Calculated properties

Formula  Symmetry  System  Functional  Remark  Result  experimental value
orthorhombic CdSnS₃  Pnma  -  HISS  -  calculated minimum direct energy gap 1.086 eV  -
cubic ScNi  Pm-3m  -  r2SCAN-L  -  cell volume per atom 15.7 Å³ per atom  volume = 15.94 Å³/atom (diffraction)
rhombohedral ordered Cd₀.₄Hg₀.₆Te  R3m  under biaxial strain of -3% in the (0001) plane  SevenNet-l3i5 (machine-learned potential)  -  strain energy 13.45 meV atom⁻¹; half-trace of the in-plane stress tensor (compression negative) -2.018 GPa  -
RbScO2  P63/mmc  -2% uniaxial strain along [1-100]  PBEsol  -  cell volume per atom 14.2 Å³ per atom  unstrained RbScO2 (P63/mmc): volume = 14.63 Å³/atom (diffraction)
LuMgNO  P4/mmm  -  PET-OMat-S (machine-learned potential)  -  G_H 123.3 GPa; polycrystalline Young's modulus (Hill) 294.0 GPa; C11 313.5 GPa; C12 56.33 GPa; C13 84.70 GPa; C33 360.1 GPa  -
ZrTe2  R-3m  -  TM  -  near-Fermi-level density of states (DOS, window half-width ≈ 0.2 eV) 0.277 states/eV per atom; average v_F 4.470 10⁵ m/s  -
rhombohedral InGeSbSe₄  R3m  applied [11-20]–[0001] shear of +6.75%  r2SCANh  -  calculated band gap 0.31 eV  -
cubic RuNiMgGa  F-43m  cell parameters taken from RuNiZnGa  HSE06  -  net magnetic moment μ 0.07 μ_B/atom  -
tetragonal BeSe  P4/nmm  uniaxially strained by +0.5% along [100]  rVV10  -  cell volume per atom 19.0 Å³ per atom  -
trigonal MoSi₄C₅  P3m1  -  OFR2  -  near-Fermi-level density of states (DOS, window half-width ≈ 0.2 eV) 0.163 states/eV per atom  -
hexagonal Ti₆PdSb₂  P-62m  -  r2SCAN  -  ρ_ab (phonon-limited, 300 K) 219.4 μΩ-cm; phonon contribution to the c-axis resistivity at 300 K 27.86 μΩ-cm; λ 0.430; average distance an electron travels between collisions at 300 K 2.741 nm  -
monoclinic Zn₃STeSe  Cc  -  r2SCAN+D4  doubtful: it includes the strain energy of another functional's geometry  formation energy -0.78 eV/atom  -